First-principles data

* Cs6AgAuO2 (P-6m2): r²SCAN computed band-gap energy 1.74 eV
* GaInS$_3$ (Cmc2$_1$), +1.5% isotropic strain within the (010) plane: HSE12+SOC computed band-gap energy 2.87 eV; vs observed: unstrained GaInS3 (P61): band gap = 2.73 eV (imaging spectroscopic ellipsometry)